Computed values

When YSc$_{4}$InN$_{6}$ (P4mm, #99) is calculated with DFT (PBEsol), the formation energy is -1.64 eV per atom.
We ran PBE+U on Cs$_{2}$Mn$_{3}$HfF$_{12}$ (R$\bar{3}$m, #166) and found that its formation energy is -3.35 eV per atom.
When InB$_{3}$N$_{4}$ (P$\bar{4}$3m, #215) is calculated with DFT (PBEsol), the formation energy is -0.34 eV per atom.
We ran PET-OMat-S (machine-learned potential) on MoTaS$_{4}$ (P$\bar{6}$m2, #187) (remark: doubtful: it includes the strain energy of another functional's geometry) and found that its formation energy is -0.94 eV per atom.
When Mn$_{2}$As (P4/nmm, #129) (magnetic ordering: ferromagnetic) is calculated with r2SCAN meta-GGA (remark: doubtful: it includes the strain energy of another functional's geometry), the formation energy is -0.25 eV per atom.
We ran PBE+U on Tl$_{2}$MnO$_{3}$ (Pnma, #62) and found that its formation energy is -1.33 eV per atom.
When In2MnO5 (Cmc21) is calculated with PBE+U, the formation energy is -1.84 eV per atom.
When NbWS$_{2}$Se$_{2}$ (P3m1, #156) is calculated with r2SCAN meta-GGA (remark: doubtful: it includes the strain energy of another functional's geometry), the formation energy is -0.86 eV per atom.
We ran DFT (PBEsol) on BaSnZr$_{2}$O$_{6}$ (P4/mmm, #123) and found that its formation energy is -2.89 eV per atom.
When W$_{3}$ReO$_{12}$ (Pmm2, #25) is calculated with DFT (PBE) (remark: doubtful: it includes the strain energy of another functional's geometry), the formation energy is -1.97 eV per atom.
When LaInGa (P-6m2) is calculated with SevenNet-0 (machine-learned potential), the formation energy is -0.56 eV per atom.
When NaZnHBr2 (Pmmm) is calculated with PBEsol+D3(BJ), the formation energy is -1.00 eV per atom.
When Mg$_{2}$PBr (R$\bar{3}$m, #166) is calculated with DFT (PBE), the formation energy is -0.95 eV per atom.
We ran r2SCAN meta-GGA on Ga$_{3}$Ge$_{2}$ (P4/mbm, #127) and found that its formation energy is 0.29 eV per atom.
We ran WC on Si2GeO6 (C2) (remark: doubtful: it includes the strain energy of another functional's geometry) and found that its formation energy is -2.37 eV per atom.
When Sc$_{3}$TiN$_{4}$ (Pm$\bar{3}$m, #221) is calculated with DFT (PBE), the formation energy is -1.86 eV per atom.
When HfZr$_{4}$WN$_{6}$ (Pm, #6) is calculated with r2SCAN meta-GGA (remark: doubtful: it includes the strain energy of another functional's geometry), the formation energy is -1.64 eV per atom.
When BaSnN$_{3}$ (Pm$\bar{3}$m, #221) is calculated with MACE-MPA-0 (machine-learned potential), the formation energy is 0.54 eV per atom.
In experiments on InN (wurtzite, P63mc), the formation enthalpy is -4.6 kcal/mol (298 K). When InN (F$\bar{4}$3m, #216) is calculated with DFT (PBEsol), the formation energy is -0.03 eV per atom.
When HfZrO$_{4}$ (P$\bar{4}$m2, #115) is calculated with MACE-MPA-0 (machine-learned potential), the formation energy is -3.59 eV per atom.
In experiments on HfTiO4 (orthorhombic alpha-PbO2 type, disordered, Pbcn), the formation enthalpy is -2034 kJ/mol (powder, 298 K, oxide-melt solution calorimetry with tabulated oxide enthalpies). When HfTiO$_{4}$ (P$\bar{4}$m2, #115) is calculated with r2SCAN meta-GGA, the formation energy is -3.50 eV per atom.
We ran PW91 on InNaO (P4/mmm, #123) and found that its formation energy is -1.03 eV per atom.
When Pb$_{2}$LaNbO$_{6}$ (Pmm2, #25) is calculated with DFT (PBEsol), the formation energy is -2.26 eV per atom.
We ran DFT-LDA on Pb$_{2}$SeTe (P2/m, #10) (ordered P2/m structure) (remark: doubtful: it includes the strain energy of another functional's geometry) and found that its formation energy is -0.40 eV per atom.
When Ru3Rh (P-6m2) is calculated with DFT (PBE), the formation energy is 0.00 eV per atom.
We ran DFT (PBE) on WTi3O8 (P2/m) (remark: doubtful: it includes the strain energy of another functional's geometry) and found that its formation energy is -2.69 eV per atom.
When Zr$_{10}$AlCd$_{6}$Sn (P$\bar{3}$1m, #162) is calculated with r2SCAN meta-GGA, the formation energy is -0.14 eV per atom.
When Cd$_{6}$As$_{3}$Bi (R$\bar{3}$m, #166) is calculated with DFT (PBEsol), the formation energy is 0.14 eV per atom.
We ran r2SCAN meta-GGA on TlCdI$_{3}$ (Cmcm, #63) and found that its formation energy is -0.87 eV per atom.
When Pd5CaSe (P4/mmm) is calculated with MACE-MPA-0 (machine-learned potential), the formation energy is -0.43 eV per atom.
When Pb6HgZnS8 (P2/m) is calculated with DFT (PBE), the formation energy is -0.46 eV per atom.
When Sc$_{2}$InGaO$_{6}$ (P$\bar{3}$m1, #164) is calculated with AM05, the formation energy is -2.53 eV per atom.